{"compound": "SnGeO₄(100)", "space_group": "No. 31", "system": "slab thickness = 9.3 Å", "method": "PBE+D3(BJ)", "remark": "doubtful: it includes the strain energy of another functional's geometry", "surface energy per unit area [J/m2]": 1.79}
{"compound": "Co4HfZrSiGe3", "space_group": "Amm2", "method": "MACE-MPA-0 (machine-learned potential)", "G_VRH [GPa]": 73.66, "Young's modulus (Voigt–Reuss–Hill average) [GPa]": 193.1, "highest Gamma-point phonon wavenumber of the calculated cell [cm^-1]": 399.8, "E_mix (ref. Co₄HfZrSi₄ and Co₄HfZrGe₄, both Cmmm) [meV atom⁻¹]": 0.749}
{"compound": "Si₃N₄", "system": "(0001)-cut slab, ca. 7 Å thick, outermost nitrogen exchanged for antimony", "method": "PBEsol", "electron affinity χ [eV]": 3.74}
{"compound": "zinc-blende GaAs", "space_group": "No. 216", "method": "PET-MAD-S 1.6 (machine-learned potential)", "G_VRH [GPa]": 40.58, "Young's modulus (Voigt–Reuss–Hill average) [GPa]": 100.2, "C11 [GPa]": 100.3, "C12 [GPa]": 44.02, "C44 [GPa]": 51.88, "polycrystalline Poisson's ratio ν (Hill average)": 0.234, "observed": "shear modulus 46.6 GPa, Young's modulus 117 GPa, C11 117.6 GPa (single crystal), C12 53.8 GPa (cubic, single crystal), C44 59.5 GPa (298 K), Poisson's ratio 0.25"}
{"compound": "EuFe₂As₂(101)", "space_group": "No. 139", "system": "slab thickness = 7.4 Å", "method": "PET-OMat-S (machine-learned potential)", "surface energy per unit area [J/m2]": 1.08}
{"compound": "Ga2Al2GeO8", "space_group": "C2/m", "method": "r2SCAN+D3(BJ)", "remark": "doubtful: it includes the strain energy of another functional's geometry", "formation energy [eV per atom]": -2.53}
{"compound": "Cd₂SSe", "space_group": "No. 166", "system": "neutral S-on-Se antisite, supercell size: 28 atoms, reference: pure elements", "method": "PBE", "remark": "doubtful: it includes the strain energy of another functional's geometry", "formation enthalpy [eV]": -0.19}
{"compound": "HfTiN", "space_group": "No. 65", "method": "PBE", "N(E) within ~0.2 eV of EF [states/eV per atom]": 0.456}
{"compound": "Al(001)", "space_group": "No. 225", "system": "slab thickness = 8.0 Å", "method": "PBEsol", "avg. NN distance rNN [angstrom]": 2.838, "distance between the top and bottom atomic planes of the slab [angstrom]": 6.203, "shortest interatomic contact [angstrom]": 2.838}
{"compound": "BaSrO2", "space_group": "R-3m", "system": "(11-20) surface, 7.6 Å film", "method": "vdW-DF-cx", "ionization potential [eV]": 2.32}
{"compound": "GaAlPSb", "space_group": "No. 17", "method": "PBEsol", "average electron effective mass [mₑ]": 0.10}
{"compound": "delafossite PdCoO₂(112̄0)", "space_group": "No. 166", "system": "slab thickness = 5.6 Å", "method": "PBEsol", "avg. NN distance rNN [angstrom]": 1.869, "distance between the top and bottom atomic planes of the slab [angstrom]": 4.184, "shortest interatomic contact [angstrom]": 1.822}
{"compound": "wurtzite InP(101̄0)", "system": "slab thickness = 10.7 Å", "method": "HSE06@PBE", "calculated band gap [eV]": 1.81, "observed": "InP (P63mc): band gap 1.42 eV (nanostructure, 300 K, photoluminescence)"}
{"compound": "monoclinic HfO₂", "space_group": "No. 14", "method": "revPBE", "remark": "doubtful: it includes the strain energy of another functional's geometry", "formation energy [eV per atom]": -3.51, "observed": "formation enthalpy -1144.7 kJ/mol, or -3.9547 eV/atom (monoclinic, 298 K)"}
{"compound": "CdS", "space_group": "I-4m2", "system": "Mn substituting for Cd, under +2% of biaxial strain in the (001) plane, 6.25% Mn", "method": "optB88-vdW", "calculated widest band gap in the vicinity of the Fermi level [eV]": 0.676, "calculated gap between the highest occupied and lowest unoccupied levels [eV]": 0.676, "observed": "undoped CdS (wurtzite, P63mc): band gap 2.5 eV (bulk)"}
{"compound": "KScO₂(112̄0)", "space_group": "No. 166", "system": "slab thickness = 4.8 Å", "method": "LDA", "calculated band gap [eV]": 2.26}
{"compound": "Zn₂SSe", "space_group": "No. 160", "method": "HSEsol", "calculated Eg (direct) [eV]": 2.571}
{"compound": "Pb3S2Se", "space_group": "P-3m1", "method": "PBEsol", "remark": "without LO-TO splitting", "highest optical phonon frequency at Γ [cm^-1]": 228}
{"compound": "CaFeP₂O₇", "space_group": "No. 2", "system": "substitutional Ge on the P site (site 1 of 2), site fraction 1/8", "method": "PBEsol", "cell spin magnetic moment [Bohr magnetons]": 17, "highest spin moment of any atom [Bohr magnetons]": 3.511}
{"compound": "MnP-type PdGe", "space_group": "Pnma", "system": "(001) surface, 12.4 Å film", "method": "LDA", "remark": "doubtful", "N(E) within ~0.2 eV of EF [states/eV per atom]": 0.408}
{"compound": "Sc₃InN₄(010)", "space_group": "No. 11", "system": "slab thickness = 8.1 Å", "method": "PBE", "calculated Eg (direct) [eV]": 0.740}
{"compound": "Al₂Cu", "system": "(001)-cut slab, ~13 Å thick ({111} of the parent cubic lattice), outermost Cu replaced by Rh", "method": "r²SCAN", "E_vac − EF [eV]": 4.46}
{"compound": "rock-salt AgBr", "space_group": "Fm-3m", "system": "(001) surface, 11.7 Å film", "method": "HSE06@PBE", "calculated band gap [eV]": 2.23, "observed": "bulk AgBr (rock-salt, Fm-3m): band gap 2.7 eV"}
{"compound": "TiPt₃SSe₇", "space_group": "No. 6", "system": "neutral missing Pt atom (next to 2 S and 4 Se), supercell size: 24 atoms, reference: pure elements", "method": "PBE", "remark": "doubtful: it includes the strain energy of another functional's geometry", "formation enthalpy [eV]": 2.74}